PBE gives trigonal YbReMnSb₂ (P3m1) ([0001] axis strained uniaxially by -0.75%) a mean transverse strain of 0.327 %.
PET-OMat-S (machine-learned potential) gives tetragonal Fe₅B₂Sn (I4/mcm) an elastic constant C44 of 98.43 GPa, a Poisson's ratio (Hill average) of 0.290, a longitudinal speed of sound in a polycrystal of 5.725 km/s, a transverse speed of sound in a polycrystal of 3.115 km/s and an elastic Debye temperature of 459.5 K.
CHGNet 0.3.0 (machine-learned potential) predicts that BaAl2B2O7 (R32) (-3% biaxial strain in the (0001) plane) has a volume of 15 Å³/atom.
PBE predicts that rutile GeO2 (P42/mnm) (+1% biaxial strain in the (100) plane) (remark: doubtful) has a static permittivity of 16. Measurements on unstrained GeO2 (P42/mnm) find a static permittivity of 14.5 (single crystal, in the basal plane, infrared reflectance).
GW (G0W0@LDA) predicts that hexagonal NaSnN (P6₃mc) has a calculated band gap of 1.7 eV.
r2SCAN gives SiGeP2O (P21) (+1% biaxial strain in the (010) plane) a mean electron mass of 0.45 m_e.
PBE gives a 2D slab of GeSb₂Se₄ (remark: doubtful) a work function of 5.7 eV.
PBEsol predicts that hexagonal LiZnC₁₂ (P6/mmm) (+0.8% (112̄0) biaxial strain) has a density of states within about 0.4 eV of the Fermi level of 0.135 states/eV per atom.
PET-MAD-S 1.6 (machine-learned potential) gives rhombohedral Co₃NiSi₄ (R3) ([0001] axis strained uniaxially by -1.2%) a volume of 11 Å³/atom.
PBE predicts that a 2D slab of WS₂ (+0.8% in-plane biaxial strain) has an electron affinity of 4.1 eV.
HSE06@PBE predicts that a 2D slab of MoS₂ has a calculated smallest direct gap of 2.324 eV.
r2SCAN gives orthorhombic SeMoO₆ (Cmmm) a mean electron mass of 0.40 m_e.